Computed values

Na$_{2}$ZrSeO$_{6}$ in R-3, rhombohedral, +2% biaxial strain in the (0001) plane by DFT (r2SCAN) => average volume per atom 11 A^3/atom
Ni$_{5}$ZnAl$_{2}$ in Cmmm, orthorhombic by hybrid DFT (HSE06) => electronic density of states near the Fermi level (within about 0.2 eV) 0.165 states/eV per atom
Ag$_{8}$In$_{3}$Bi in R3m, rhombohedral by PET-MAD-S 1.6 (machine-learned potential) => average volume per atom 20 A^3/atom
CuMnO$_{2}$ in P-1, triclinic, -1% uniaxial strain along [100] by PBEsol+U => net magnetization 0.0 μB/atom
ZrCu$_{4}$Ga in F-43m, cubic by hybrid DFT (HSE06) => softest optical mode frequency at q = 0 (negative if unstable) 81.74 cm⁻¹
Sc$_{3}$GaAlSb$_{5}$ in Imm2, orthorhombic by DFT (PBEsol) => directional harmonic mean hole mass ⟨1/m$_{h}$*⟩⁻¹ 0.651 mₑ
Lu$_{3}$ScGe$_{4}$ in Cm, monoclinic, +1% biaxial strain in the (010) plane by DFT (PBEsol) => theoretical E$_{gap}$ 0.0 eV
Mn$_{2}$AlB$_{2}$ MAB phase in Cmmm, orthorhombic, +1.2% biaxial strain in the (001) plane by DFT (PBEsol) => average volume per atom 9 A^3/atom; vs experiment: unstrained Mn2AlB2 (Cmmm): volume = 9.35 Å³/atom (diffraction)
Si2C3 in C2/m by DFT (r2SCAN) => electron effective mass m* 0.56 mₑ
C$_{5}$H$_{10}$N$_{10}$O$_{2}$ in P-1, triclinic by HSE06+D3(BJ) => E$_{form}$ 0.1 eV/atom
Sc$_{2}$CoAl$_{4}$Ge$_{2}$ in I4/mmm, tetragonal, -3.6% biaxial strain in the (100) plane by DFT (r2SCAN) => theoretical E$_{gap}$ 0.0 eV
Ba2PrRuO6 in P4/mmm, P4/mmm order with 67% unlike pairs by DFT (PBEsol) => density 6.999 g/cm^3, avg. NN distance r$_{NN}$ 2.204 Å
Pd$_{4}$Co$_{3}$Sn$_{2}$ in C2/m, monoclinic by PET-OMat-S (machine-learned potential) (remark: without LO-TO splitting) => highest Γ-point phonon frequency 208 cm⁻¹
Ca2LaAg2Al7 in R-3m by DFT (PBEsol) => average volume per atom 20 A^3/atom
HfO$_{2}$, two-dimensional structure by DFT (PBEsol) => electron effective mass m* 1.44 mₑ
Cs$_{2}$GeCl$_{3}$Br in I4mm, tetragonal by MACE-MPA-0 (machine-learned potential) => E$_{form}$ -1.6 eV/atom
Zr4PtCu in I422, -2% biaxial strain in the (100) plane by EAM (force field) => average volume per atom 19 A^3/atom
TaWSi$_{4}$ in P4/nmm, tetragonal by v2-sregTM => electronic density of states near the Fermi level (within about 0.4 eV) 0.209 states/eV per atom
Sr$_{2}$Pd$_{4}$As$_{3}$Pb in P-4m2, tetragonal by DFT (r2SCAN) => average volume per atom 21 A^3/atom
YLuCu$_{2}$Si$_{2}$ in P-6m2, hexagonal by DFT (r2SCAN) => electronic density of states near the Fermi level (within about 0.4 eV) 0.339 states/eV per atom
Ir$_{3}$Au$_{5}$ in P4/mmm, tetragonal, on the lattice of Ir3Rh5 by r2SCAN+rVV10 => electronic density of states near the Fermi level (within about 0.2 eV) 1.020 states/eV per atom
AsO$_{2}$ in I4$_{1}$/amd, tetragonal by DFT (PBEsol) => average volume per atom 12 A^3/atom; vs experiment: AsO2 (Pnma): volume = 13.63 Å³/atom (diffraction)
Sn6S5 in C2/m, on the lattice of Pb6S5 by TM => theoretical E$_{gap}$ 0.0 eV
NaBaVF6 in P312, +0.5% biaxial strain in the (0001) plane by sX-LDA => net magnetization 0.2 μB/atom